DFT results

Crystal	Space group	Case	Method	Result	experimental value
ordered BCl0.5Br2.5	Pm	-	rVV10	arithmetic mean of the Voigt and Reuss shear moduli 5.07 GPa; Young's modulus E in the Hill approximation 12.93 GPa; isotropic Poisson ratio (VRH) 0.276	-
alpha-quartz silicon dioxide	P3_221	pressurized to 3 GPa	PET-OMAD-S (machine-learned potential)	arithmetic mean of the Voigt and Reuss shear moduli 39.36 GPa; Young's modulus E in the Hill approximation 92.37 GPa; single-crystal elastic constant C11 82.12 GPa; single-crystal elastic constant C12 24.10 GPa; single-crystal elastic constant C13 23.82 GPa; single-crystal elastic constant C33 123.0 GPa	SiO2 (P3121) at ambient pressure: C12 7 GPa (experiment quoted from Kushibiki et al.); SiO2 (quartz, P3121) at ambient pressure: shear modulus 45 GPa, Young's modulus 75.8 GPa (single crystal, whisker, 2-10 micron), C13 11.42 GPa (single crystal, average of three determinations, natural quartz, constant field, IRE 1945 axes); SiO2 (quartz, trigonal, P3121) at ambient pressure: C11 86.8 GPa (single crystal, 298 K); SiO2 (α-quartz, P3121) at ambient pressure: C33 105.75 GPa (single crystal, 293 K, ultrasonic)
ordered Hg0.25Cd0.75S0.25Se0.75	Cm	-	Stillinger-Weber (force field)	arithmetic mean of the Voigt and Reuss shear moduli 29.71 GPa; Young's modulus E in the Hill approximation 75.59 GPa; highest phonon frequency at q = 0 for the cell used in the calculation 352.2 cm⁻¹; isotropic Poisson ratio (VRH) 0.272; longitudinal sound velocity v_l (polycrystalline) 3.916 km/s; polycrystalline shear wave velocity 2.191 km/s	-
CuInSn	P63mc	-	PET-OMat-S (machine-learned potential)	arithmetic mean of the Voigt and Reuss shear moduli 14.46 GPa; Young's modulus E in the Hill approximation 39.70 GPa; single-crystal elastic constant C11 69.79 GPa; single-crystal elastic constant C12 49.28 GPa; single-crystal elastic constant C13 41.80 GPa; single-crystal elastic constant C33 65.41 GPa	-